formula; symmetry; system; experiment; theory; remark; computed band gap [eV]
V4Ni2P3(010) surface; Amm2, No. 38; 10.5 Å slab; -; HSE; -; 0.00
Ca3Cu2O4Br2; I4/mmm; sheet, 1 layer; -; HSE12s; -; 0.00
La3PSe2(010) surface; C2/m, No. 12; 6.4 Å slab; -; HSE; -; 0.00
CsRbPbCd2Se4; Cm, No. 8; -; -; GGA-PBEsol; -; 1.30
V3P(100) surface; I-4, No. 82; 11.6 Å slab; -; HSE; -; 0.00
V2MoSi2; P4/mbm, No. 127; -; -; HSE; -; 0.00
BaPt3(10-10) surface; R-3m, No. 166; 7.9 Å slab; -; HSE12s; -; 0.00
Ni2PtF8(100) surface; C2/m, No. 12; 9.2 Å slab; -; HSE; not the ground state; 3.87
Rh3Ni2CuAl6; C2/m, No. 12; -; -; HSE; -; 0.00
IrZn2Ge(0001) surface; P63/mmc, No. 194; 16.4 Å slab; -; r²SCAN; -; 0.00
Ta2S3(110) surface; P21/m, No. 11; 11.4 Å slab; -; r²SCAN; doubtful: the gap is so narrow that the bands may be crossed or inverted; 0.04
Nb2Ru; -; (001) film, about 10 Å thick, with Ta for the outermost Nb; -; MS0; -; 0.00
La4H11F; Cm, No. 8; -; -; HSE; -; 1.77
FeAlO4(110) surface; I41md, No. 109; 8.7 Å slab; -; HSEsol; not the ground state; 1.37
LaLuO3(11-20) surface; P3m1, No. 156; 3.7 Å slab; LaLuO3 (Pnma): optical gap 5.6 eV (at an unstated temperature, on a single crystal); HSE06@PBE; -; 4.38
ordered Cs2As0.5P2.5; Cm, No. 8; -; -; GW (G₀W₀@r²SCAN); -; 2.02